DFT results

compound & symmetry & system & theory & remark & result & experiment \\
\hline
monoclinic Zr$_{2}$TiPdTe$_{8}$ & Pm & sheet, 2 layers & r2SCAN & - & density of states within about 0.2 eV of the Fermi level 0.288 states/eV per atom & - \\
Y2NiSi3 & P6/mmm & neutral Y vacancy (next to 12 Si), 24-atom cell & r2SCAN & - & mean outward shift of the defect site's first shell of neighbours 0.006 Å; largest shift of a host atom 0.059 Å & - \\
tetragonal Rb$_{2}$NaHgF$_{6}$ (1 0 0) surface & I4/m & 12.3 Å film & vdW-DF3-opt2 & doubtful: it includes the strain energy of another functional's geometry & surface energy 0.42 J/m2 & - \\
trigonal CoPdNi & P3m1 & Au at the Pd position (site 1 of 4), 25% Au & r2SCAN & - & lattice constant a 2.636 Å; mean distance from the doped site to its 12 nearest neighbours 2.705 Å; change in volume per atom 2.345 % & - \\
orthorhombic InAl$_{4}$As$_{4}$Sb & Imm2 & - & PBEsol & - & hole mass (harmonic mean over directions) 0.344 m_e & - \\
Heusler Co$_{2}$FeSi & - & Cd at the Fe position, 1 in 8 & PBEsol & - & lattice constant a 5.589 Å; mean distance from the doped site to its 8 nearest neighbours 2.520 Å; change in volume per atom 2.095 % & - \\
tetragonal ZrTiAg (1 1 0) surface & I4mm & 8.7 Å film & v2-sregTM & - & computed band gap 0.00 eV & - \\
monoclinic BaCuBiTe$_{3}$ (0 1 0) surface & P2$_{1}$/m & 8.8 Å film & HSE06 & - & surface energy 0.31 J/m2 & - \\
InBi3Te4 & I4/mmm & neutral Te vacancy (next to 4 Bi and 2 In), 40-atom cell & r2SCAN & doubtful & density of states within about 0.4 eV of the Fermi level 0.393 states/eV per atom & - \\
t-lanthanum vanadate & - & - & HISS & - & computed widest gap near the Fermi level 5.433 eV; computed gap between filled and empty levels 5.433 eV & LaVO4 (monoclinic monazite, P21/c): band gap 3.5 eV (powder) \\
Mn3Al2B2 & Cmmm & neutral Al-on-Mn antisite (6-fold site), 35-atom cell & rMS-RPBEl & - & density of states within about 0.4 eV of the Fermi level 0.468 states/eV per atom; spin polarisation near the Fermi level -25.97 %; net spin moment of the cell 8.531 μB; largest spin moment on one atom 2.064 μB & - \\
ordered Zr$_{0.5}$Ti$_{0.5}$I$_{2}$ & - & neutral Ti on the Zr site in a sheet, 36-atom cell & HSE06 & doubtful: the cells may be in different spin or electronic states, so their differences needn't come from the stated change & computed widest gap near the Fermi level 0.547 eV & - \\
trigonal ScInAl$_{2}$N$_{4}$ & P3m1 & neutral Al vacancy defect (site 1 of 4), 48-atom cell & HSE06 & - & net spin moment of the cell 3 μB; largest spin moment on one atom 0.713 μB & - \\
triclinic MgLa$_{4}$N & P$\bar{1}$ & C at the N position, 1 in 6 & LDA & doubtful: it includes the strain energy of another functional's geometry & substitution energy 3.25 eV & - \\
monoclinic Co$_{2}$Pd$_{3}$Ni$_{4}$ & C2/m & - & SevenNet-0 (machine-learned potential) & - & volume 12.4 Å³/atom & - \\
tetragonal NiAu (1 1 0) surface & P4/nmm & 8.0 Å film & PBEsol & - & surface energy 1.66 J/m2 & - \\
LaIrGe & P63/mmc & neutral Ge vacancy, 24-atom cell & r2SCAN & - & density of states within about 0.4 eV of the Fermi level 0.729 states/eV per atom & - \\
rhombohedral Ti$_{3}$Nb$_{3}$Pt$_{2}$ & R32 & - & vdW-DF-C09 & - & density of states within about 0.4 eV of the Fermi level 0.783 states/eV per atom & - \\
tetragonal TaNb$_{4}$CN$_{4}$ (1 1 0) surface & I4mm & 4.4 Å film & r2SCAN & - & density of states within about 0.2 eV of the Fermi level 0.485 states/eV per atom & - \\
alpha-copper(II) orthovanadate & P$\bar{1}$ & Br at the O position (site 2 of 4), 1 in 16 & r2SCAN+D3(BJ)-ATM & - & net spin moment of the cell 5 μB; largest spin moment on one atom 0.670 μB & - \\
orthorhombic TiNiGe (0 1 0) surface & Pnma & 7.4 Å film & PBEsol & - & work function 4.49 eV & - \\
BaRhPd2Ga4 & R-3m & (11-20) surface, 10.6 Å film & r2SCAN+D3(BJ)+SOC & doubtful: it includes the strain energy of another functional's geometry & surface energy 1.18 J/m2 & - \\
monoclinic BaSF & C2/m & Cs at the Ba position, 1 in 8 & r2SCAN+D3(BJ)-ATM & - & net spin moment of the cell 1 μB; largest spin moment on one atom 0.108 μB & - \\
Nb3Co4Ge4 & Immm & - & r2SCAN & - & volume 13.8 Å³/atom & - \\
YPd2Zn4 & P42/mnm & (100) surface, 11.0 Å film & PET-OMat-S (machine-learned potential) & - & surface energy 1.25 J/m2 & - \\
cubic MoCr$_{2}$ & Fd$\bar{3}$m & neutral Mo vacancy defect, 24-atom cell, Mo-rich & TM & - & defect formation energy 3.94 eV & - \\
orthorhombic ordered Sb$_{2}$Se$_{1.5}$Te$_{1.5}$ (0 1 0) surface & Immm & 12.1 Å film & PBEsol & - & mean distance to the nearest neighbour 2.838 Å; distance between the film's outermost nuclei 9.897 Å; shortest distance between two atoms 2.731 Å & - \\
ZrIrRhIn & I-4m2 & neutral Ir vacancy, 32-atom cell & r2SCAN & - & density of states within about 0.4 eV of the Fermi level 0.337 states/eV per atom & - \\
triclinic In$_{7}$P$_{2}$Sb$_{5}$ & P1 & - & r2SCAN & - & lattice constant a 4.505 Å; lattice constant b 7.796 Å; lattice constant c 13.48 Å & - \\
tetragonal V$_{8}$Ga$_{2}$PbSi & I4/mmm & - & r2SCAN & doubtful: two programs disagree under PBEsol & extinction coefficient at 589 nm 2.903 & - \\
cubic LiCu$_{2}$Si & Fm$\bar{3}$m & Cd at the Cu position, 1 in 16 & r2SCAN+rVV10 & doubtful & substitution energy 1.20 eV & - \\
hexagonal WAl$_{5}$ & P6$_{3}$22 & Pb at the Al position (site 1 of 3), 1 in 40 & LDA & doubtful: it includes the strain energy of another functional's geometry & substitution energy 2.39 eV & - \\